crystal	space group	case	method	remark	result	experimental value
LiBa2OsO6	Fm-3m	-	r2SCAN	-	largest atomic moment 0.44 μB; magnetisation 0.09 T; size of the spin polarisation at Fermi level 93 %; lead of parallel spins over the best other order 12 meV per magnetic atom	-
LiCaIr	F-43m, #216	-	HSE06	-	calculated band gap 0.60 eV	-
La4Mg2PdGe3	Immm, #71	-	r2SCAN	-	magnetic moment 0.00 μB/atom	-
Ba3P14	C2, #5	-	r2SCAN+rVV10	-	density 3.05 g/cm³; cohesive energy 3.85 eV/atom	-
Hf2Zr	P6/mmm, #191	-	r2SCAN	-	magnetic moment 0.00 μB/atom	-
CaMnSi2O6	C2/c, #15	double counting: following, kelvin: 600	PBEsol+DMFT at 600 K	-	magnetic ions' share of the states at the poorer edge of the gap by DMFT, taken as 0 if there is no gap or a wide band sets it 0.0 %; mean lasting moment of the Mn atoms by DMFT 4.9 μB	-
Mn3PdO8	R-3m	-	r2SCAN+U+rVV10	-	density 5.15 g/cm³; energy above competing phases 81 meV/atom	-
PdPtSi	P-62m	-	r2SCAN	-	energy given off on taking up solid S 0.63 eV per atom	-
BaIn2Te4	Cccm, #66	-	PBE	-	formation energy -0.79 eV/atom	-
RePdPt7Pb	I4/mmm, #139	-	the learned potential PET-MAD, at its own relaxed structure and not DFT's	-	volume in a learned potential, at its own relaxed structure 15.96 Å³ per atom; formation energy in a learned potential, at its own relaxed structures -0.067 eV per atom; energy above rivals in a learned potential, at its own relaxed structures 65 meV per atom	-
M-type gadolinium tantalate	-	-	r2SCAN	-	calculated band gap 4.59 eV	-
NaTm(SO4)2	P2_1/m, #11	-	HSE06	4f levels left out	calculated least direct gap 8.04 eV	-
NaMnF4	P2/c	-	r2SCAN	the magnetic order is undecided	magnetic moment 0.67 μB/atom	-
CuZrTe2Cl6	P-1, #2	-	r2SCAN+rVV10	-	formation energy -1.29 eV/atom	-
Cs2Cu3ZrF12	R-3m, #166	-	HSE06	-	magnetic moment 0.06 μB/atom	-
CdI2-type manganese dioxide	-	-	r2SCAN+rVV10	-	largest atomic moment 2.53 μB; magnetisation 0.00 T; lead of parallel spins over the best other order -0.6 meV per magnetic atom	MnO2 (P42/mnm): ordered moment = 2.34 μB (for Mn)